With r2SCAN+SOC, we obtain for Ge1 Pb1 Te4 (space group I422) (+1% equibiaxial strain in (001)) a volume of 32 Å³/atom. Calculations on GeSSe (space group P21/c) with BEEF-vdW yield a volume of 30 Å³/atom. With r2SCAN+rVV10, we obtain for Nb1 Pt3 Se2 Te6 (space group P3m1) a volume of 25 Å³/atom. With r2SCAN, we obtain for C2 Pb1 Si8 Sn1 (space group P1) a volume of 18 Å³/atom. With r2SCAN, we obtain for CaScS2 (space group P4/mmm) a volume of 20 Å³/atom. With PET-OMat-S (machine-learned potential), we obtain for I4 K2 Li1 Tl1 (space group P2/m) a volume of 42 Å³/atom. With SCAN+rVV10, we obtain for C1 Ge1 Si2 (space group Fmm2) ([001] axis strained uniaxially by -2.4%) a volume of 16 Å³/atom. Calculations on Ag2 Cl6 Ge1 Sn1 (space group R3) with r2SCAN+rVV10+SOC yield a volume of 27 Å³/atom. With SevenNet-0 (machine-learned potential), we obtain for Co1 Fe1 Ni5 Pt1 (space group P4/mmm) a volume of 12 Å³/atom. With mBEEF, we obtain for Na1 Rb1 Se2 Zn1 (space group I$\bar{4}$m2) a volume of 28 Å³/atom. With r2SCAN, we obtain for Ga7P2As2Sb3 (space group R3m) a volume of 25 Å³/atom. With PBEsol, we obtain for hexagonal Li3P (space group P63/mmc) (at 9 GPa) a volume of 12 Å³/atom. In experiments on Li3P (P63/mmc) at ambient pressure, the volume is 14.63 Å³/atom (167 K, diffraction). Calculations on Ca1 Si3 Zn1 (space group I4mm) with PET-MAD-S 1.6 (machine-learned potential) yield a volume of 18 Å³/atom. Calculations on Ag1 Al5 Ti4 (space group P4/mmm) with AM05 yield a volume of 16 Å³/atom. Calculations on Ag1 Cu1 Hg1 S4 Sn1 (space group I$\bar{4}$) (+2.25% equibiaxial strain in (001)) with PET-MAD-S 1.6 (machine-learned potential) yield a volume of 23 Å³/atom. With r2SCAN, we obtain for Mg2 Pb1 S2 Se2 Sn1 (space group Cm) a volume of 23 Å³/atom. With WC, we obtain for C2 In2 La1 N1 (space group P$\bar{3}$m1) a volume of 15 Å³/atom. With r2SCAN+rVV10, we obtain for HfPt2S4Se2 (space group P-3m1) a volume of 21 Å³/atom. Calculations on CaTaN2 (space group R-3m) with HSE06 yield a volume of 12 Å³/atom. With HSE06, we obtain for Hf1 Mo2 N1 (space group P4/nmm) a volume of 14 Å³/atom. Calculations on C1 Nb1 Zr2 (space group Cmcm) (+1% equibiaxial strain in (010)) with r2SCAN yield a volume of 17 Å³/atom. With SCAN+rVV10, we obtain for PoS2 (space group P-1) a volume of 27 Å³/atom. With r2SCAN, we obtain for Bi1 Cs1 K2 (space group Immm) a volume of 42 Å³/atom. Calculations on Ga3 S2 Se1 (space group P$\bar{1}$) with HSE06+D3(BJ) yield a volume of 22 Å³/atom.